Calculations on β-Ga2O3 (C2/m) with r²SCAN yield a cell volume per atom of 10.5 Å3/atom. As measured, it has a volume of 10.44 Å³/atom (273 K, diffraction).
Calculations on SrCd2As2 (Pnma) with r2SCAN+rVV10 yield a cell volume per atom of 25.6 Å3/atom.
Calculations on CrB-type titanium monoboride (NM calculation) with r²SCAN yield a cell volume per atom of 10.6 Å3/atom. When TiB (Pnma) is measured, the volume is 10.67 Å³/atom (diffraction).
Calculations on double perovskite LiBa<sub>2</sub>OsO<sub>6</sub> with r²SCAN yield a cell volume per atom of 13.3 Å3/atom. In experiments on it, the volume is 13.31 Å³/atom (diffraction).
With r²SCAN, we obtain for Ruddlesden–Popper Sr3Ti2O7 (I4/mmm) a cell volume per atom of 12.9 Å3/atom. As measured, it has a volume of 12.92 Å³/atom (diffraction).
With r²SCAN, we obtain for CoOsSiP<sub>7</sub> (Pc, #7) a cell volume per atom of 15.1 Å3/atom.
Calculations on La<sub>7</sub>Tl (Fm-3m, #225) with r²SCAN yield a cell volume per atom of 34.1 Å3/atom.
Calculations on FeGa<sub>3</sub>O<sub>6</sub> (P2<sub>1</sub>/m, #11) with r2SCAN+U yield a cell volume per atom of 10.7 Å3/atom.
Calculations on Cs<sub>2</sub>In<sub>2</sub>SiSe<sub>6</sub> (I4/mcm, #140) with r2SCAN+rVV10 yield a cell volume per atom of 33.7 Å3/atom.
Calculations on BaC<sub>3</sub>F (P-3m1, #164) with r²SCAN yield a cell volume per atom of 14.4 Å3/atom.
With r²SCAN, we obtain for Zr<sub>4</sub>AlPb<sub>2</sub>N<sub>2</sub> (P6<sub>3</sub>/mmc, #194) a cell volume per atom of 19.6 Å3/atom.
With r²SCAN, we obtain for Ta<sub>2</sub>WSi<sub>2</sub>N<sub>6</sub> (Cmcm, #63) a cell volume per atom of 9.7 Å3/atom.
With r2SCAN+D4, we obtain for LiH<sub>2</sub>PO<sub>4</sub> (monolithium phosphate) (C2, #5) a cell volume per atom of 9.5 Å3/atom. Measurements on LiH2PO4 (Pna21) find a volume of 10.29 Å³/atom (diffraction).
Calculations on Hf<sub>4</sub>As<sub>8</sub>O<sub>27</sub> (P1, #1) with r²SCAN yield a cell volume per atom of 18.0 Å3/atom.
Calculations on KZr5Se6 (P-6m2) with GGA-PBEsol yield a cell volume per atom of 20.8 Å3/atom.
With r²SCAN, we obtain for ScGaN<sub>2</sub> (Pna2<sub>1</sub>, #33) a cell volume per atom of 12.8 Å3/atom.
With HSE06, we obtain for LiY<sub>7</sub>Ni<sub>7</sub>TiF<sub>40</sub> (P1, #1) a cell volume per atom of 14.2 Å3/atom.
Calculations on IrPd<sub>3</sub>Al<sub>2</sub>Bi (P4/nmm, #129) with GGA-PBEsol yield a cell volume per atom of 16.0 Å3/atom.
Calculations on CuZnScS3 (R3m) with r²SCAN yield a cell volume per atom of 18.6 Å3/atom.
Calculations on MnVW<sub>4</sub>Se<sub>12</sub> (Amm2, #38) with r2SCAN+rVV10 yield a cell volume per atom of 20.3 Å3/atom.
With r2SCAN+rVV10, we obtain for HfVTe (P4/nmm) a cell volume per atom of 22.2 Å3/atom.
Calculations on Na5Nb8O16 (P-3m1) with r²SCAN yield a cell volume per atom of 12.3 Å3/atom.
With r²SCAN, we obtain for ScCuSb (P3m1) a cell volume per atom of 19.4 Å3/atom.
Calculations on Mg<sub>24</sub>CrV<sub>5</sub>O<sub>30</sub> (P1, #1) with r2SCAN+U yield a cell volume per atom of 9.5 Å3/atom.
With r²SCAN, we obtain for SrTh<sub>2</sub>ON<sub>2</sub> (I4/mmm, #139) a cell volume per atom of 17.2 Å3/atom.
Calculations on IrSiTe (Pbca) with r2SCAN+rVV10 yield a cell volume per atom of 19.0 Å3/atom.
Calculations on Ba<sub>10</sub>(AsO<sub>4</sub>)<sub>6</sub>(O<sub>2</sub>) (P-3, #147) with r²SCAN yield a cell volume per atom of 17.5 Å3/atom.
With LAK, we obtain for Ba<sub>20</sub>Ca<sub>20</sub>Mg<sub>19</sub>Si<sub>3</sub>P<sub>38</sub> (Cm, #8) (NM calculation) a cell volume per atom of 26.9 Å3/atom.
With r²SCAN, we obtain for K<sub>17</sub>CuC<sub>18</sub>O<sub>18</sub>N<sub>18</sub> (C2, #5) a cell volume per atom of 14.2 Å3/atom.
Calculations on Co<sub>3</sub>RuPd<sub>2</sub> (P2<sub>1</sub>/m, #11) with r²SCAN yield a cell volume per atom of 12.9 Å3/atom.
With r2SCAN+rVV10, we obtain for LiTlCd<sub>2</sub>Te<sub>4</sub> (Pmn2<sub>1</sub>, #31) a cell volume per atom of 34.1 Å3/atom.
Calculations on CuAl<sub>3</sub>P<sub>2</sub>Se<sub>2</sub> (P-4m2, #115) with HSE06 yield a cell volume per atom of 21.2 Å3/atom.